crystal, symmetry, case, experiment, functional, average volume per atom [Å^3/atom]
ferberite (FeWO₄), -, under biaxial strain of +1.5% in the (001) plane, unstrained FeWO4 (P2/c): volume = 11.25 Å³/atom (diffraction), r²SCAN, 11.2
NaMg₅, No. 191, -, -, GGA-PBEsol, 26.6
MnCuCoAl, No. 216, -, -, SevenNet-0 (machine-learned potential), 12.0
ordered SnSe₁.₅Te₀.₅, No. 156, -, -, rev-vdW-DF2, 27.4
Sn₃PbO₈, No. 6, under biaxial strain of -1% in the (001) plane, -, GGA-PBEsol, 12.0
Sn₃Nb₂SSe₉, No. 156, -, -, r2SCAN+rVV10, 24.3
Ag₂ZnSiS₂Te₂, No. 5, -, -, PET-MAD-S 1.6 (machine-learned potential), 25.2
YNiAl₃, No. 62, -, -, r²SCAN, 17.3